DFT results

We ran rev-vdW-DF2 on TaCrS2Se2 (P3m1, No. 156) and found that its ΔEf is -0.78 eV per atom.
When Ni3VSi8 (Cmmm, No. 65) is calculated with PBEsol, the ΔEf is -0.32 eV per atom.
We ran r2SCAN on AlInO3 (Imma, No. 74) and found that its ΔEf is -2.53 eV per atom.
When Ge2As2STe4 (Cm, No. 8) is calculated with r2SCAN, the ΔEf is 0.01 eV per atom.
We ran PBEsol on Li2HSeCl (Imma) and found that its ΔEf is -1.07 eV per atom.
We ran SevenNet-0 (machine-learned potential) on LaSm (Pm-3m, No. 221) and found that its ΔEf is 0.05 eV per atom.
When NbTaP2 (C2, No. 5) is calculated with PBEsol, the ΔEf is -1.07 eV per atom.
When PdSn4 (Ccce) is calculated with vdW-DF-C09, the ΔEf is -0.27 eV per atom. As measured, it has a formation enthalpy of -135 kJ/mol.
When Hg2Zn2S3Se (Pm) is calculated with PBE+D3, the ΔEf is -0.49 eV per atom.
We ran r2SCAN on Hg4SeTe2S (P1) (remark: doubtful: it includes the strain energy of another functional's geometry) and found that its ΔEf is -0.18 eV per atom.
When HgBe3S2Se2 (R3m, No. 160) is calculated with PBEsol, the ΔEf is -0.65 eV per atom.
We ran PBE on RuHfSr2O6 (C2/m, No. 12) and found that its ΔEf is -2.55 eV per atom.
When BaSrCaMgSi2O8 (P3m1) is calculated with PBE, the ΔEf is -2.98 eV per atom.
When Mn2Y2Se7 (Fd-3m, No. 227) is calculated with LDA (remark: not the ground state; doubtful: it includes the strain energy of another functional's geometry), the ΔEf is -1.01 eV per atom.
When Hg6CdSe2Te5 (R3m, No. 160) is calculated with MACE-MPA-0 (machine-learned potential), the ΔEf is -0.23 eV per atom.
We ran PBE on MoReSSe3 (P3m1, No. 156) (remark: doubtful: it includes the strain energy of another functional's geometry) and found that its ΔEf is -0.40 eV per atom.
We ran SevenNet-0 (machine-learned potential) on Sn8AuAg (C222, No. 21) (remark: doubtful: it relaxed to a cell whose proportions differ from the given one's by over 8%) and found that its ΔEf is -0.05 eV per atom.
When Fe2RhNi (P4/mmm) is calculated with PBE (remark: doubtful), the ΔEf is 0.01 eV per atom.
We ran RPBE on ZnTe (P63mc) (started as P63mc (form 2)) (remark: doubtful: it includes the strain energy of another functional's geometry) and found that its ΔEf is -0.47 eV per atom. Experimentally, ZnTe (zincblende, F-43m) has a formation enthalpy of -119.2 kJ/mol (298 K).
We ran r2SCAN on ZnMgCd3SeTe4 (C222, No. 21) and found that its ΔEf is -0.69 eV per atom.
When C15 LaPt2 (Fd-3m, No. 227) is calculated with PBEsol, the ΔEf is -1.08 eV per atom.
We ran LDA on MoWTa2P4 (Pmm2, No. 25) (remark: doubtful: it includes the strain energy of another functional's geometry) and found that its ΔEf is -0.81 eV per atom.
When Co3RuGeSi3 (R3) is calculated with PW91 (remark: doubtful: it includes the strain energy of another functional's geometry), the ΔEf is -0.42 eV per atom.
We ran MACE-MPA-0 (machine-learned potential) on ZrSiGe2 (P3m1, No. 156) and found that its ΔEf is 0.16 eV per atom.